Computed values

## GaTaTi2C2 [P63/mmc]
r²SCAN results
bulk modulus: 185 GPa

## BiTlNaRb [R3m]
r²SCAN+rVV10 results
Rb 4p orbital occupancy per atom: 6.0
centroid of the occupied Rb 4p PDOS (E_VBM = 0): -12.11 eV
Tl 6s orbital occupancy per atom: 1.8
centroid of the occupied Tl 6s PDOS (E_VBM = 0): -6.08 eV
Tl 6p orbital occupancy per atom: 1.7
Bi 6s orbital occupancy per atom: 1.8

## Ba6Sr2RhAu [Fm-3m]
r²SCAN results
remark: metallic, and in good metals electrons carry most of the heat
bulk modulus divided by modulus of rigidity: 1.80
compressional wave velocity: 2.61 km s⁻¹
shear wave velocity: 1.48 km s⁻¹
Debye sound velocity vD: 1.64 km s⁻¹
Debye temperature: 131 K
κ_min: 0.22 W/(m·K)

## C14H18CdO12S2 [P-1]
r²SCAN+rVV10 results
average volume per atom: 9 Å³/atom
expt.: volume = 9.94 Å³/atom (295 K, diffraction)

## SnInPt2Sr [P4/nmm]
r²SCAN results
In NQCC (absolute value): 36.8 MHz
highest In NQR frequency: 6.14 MHz
EFG Vzz (Sn): -3.18 ×10²¹ V/m²
tin electric field gradient (EFG) asymmetry parameter: 0.00

## Bi2PbSe4 [R-3m]
r²SCAN+rVV10 results
electron effective mass m*: 0.20 m₀

## Ag4MgCa2Sr [R-3m]
r²SCAN results
volume-specific absorption cross-section σ_abs/V of a small sphere in H₂O (400–700 nm): 37 μm²/μm³
volume-specific absorption cross-section σ_abs/V of a small sphere in H₂O (700–1350 nm): 4.2 μm²/μm³

## InMg2SrSi [I4mm]
r²SCAN results
reflectance at 450 nm: 47 %
reflectance at 550 nm: 53 %
reflectance at 633 nm: 54 %
reflectance at 650 nm: 53 %

## Na2GeSe3 [P21/c]
r²SCAN+rVV10 results
EFG Vzz (Ge): 6.53 ×10²¹ V/m²
germanium electric field gradient (EFG) asymmetry parameter: 0.88
Ge NQCC (absolute value): 30.9 MHz
highest Ge NQR frequency: 4.81 MHz

## Os2LaB2 [Fddd]
r²SCAN results
Bader partial charge averaged over La sites: 1.60 e
Bader partial charge averaged over Os sites: -0.55 e
Bader partial charge averaged over B sites: -0.25 e

## Fr4O5At [I4]
HSE06 results
calculated energy band gap: 1.6 eV

## KZnScTe3 [Cmcm]
r²SCAN+rVV10 results
average volume per atom: 30 Å³/atom

## Y2MgRu5B2 [P4/mbm]
r²SCAN results
volume-specific absorption cross-section σ_abs/V of a small sphere in H₂O (400–700 nm): 19 μm²/μm³
volume-specific absorption cross-section σ_abs/V of a small sphere in H₂O (700–1350 nm): 5.2 μm²/μm³

## PuSe2I2 [P-1]
r²SCAN+rVV10 results
magnitude of the Pu spin magnetic moment with spin-orbit coupling: 4.13 μ_B

## Sn4Ti5 [P63/mcm]
r²SCAN results
net spin moment μS from a spin-orbit calculation: 0.83 μB per formula unit

## CaNi2P4O14 [P1]
HSE06 results
calculated Eg^dir: 1.13 eV

## MgPd5Pt6 [Immm]
r²SCAN results
mean atoms-in-molecules (AIM) basin volume for Mg: 5.0 Å^3
mean atoms-in-molecules (AIM) basin volume for Pd: 14.5 Å^3
mean atoms-in-molecules (AIM) basin volume for Pt: 17.3 Å^3

## Mg8Sb [I4/mmm]
r²SCAN results
imaginary part of the dielectric constant due to interband transitions at 3 eV: 6.1
imaginary part of the dielectric constant due to interband transitions at 5 eV: 1.4

## RbBC4N4 [I41/a]
r²SCAN results
enthalpy of formation: 0.0 eV/atom

## TaU3Na3N8 [R-3m]
r²SCAN results
hole eff. mass (ab plane): 42 m₀
hole eff. mass (c direction): 30 m₀

## MoSc4Si3 [I4/mcm]
r²SCAN results
Bader partial charge averaged over Sc sites: 1.44 e
Bader partial charge averaged over Mo sites: -0.23 e
Bader partial charge averaged over Si sites: -1.84 e

## In2Au2Ca [P21/m]
r²SCAN results
EFG Vzz (Ca): 3.57 ×10²¹ V/m²
calcium electric field gradient (EFG) asymmetry parameter: 0.04
Ca NQCC (absolute value): 3.52 MHz
highest Ca NQR frequency: 0.755 MHz

## GaZnIrSr [R3m]
r²SCAN results
Ga 4p orbital occupancy per atom: 2.8
centroid of the occupied Ga 4p PDOS (EF = 0): -3.10 eV

## Ni2Zr3Si3 [Cmcm]
r²SCAN results
EFG Vzz (Ni): 1.58 ×10²¹ V/m²
nickel electric field gradient (EFG) asymmetry parameter: 0.09
Ni NQCC (absolute value): 6.19 MHz
highest Ni NQR frequency: 3.10 MHz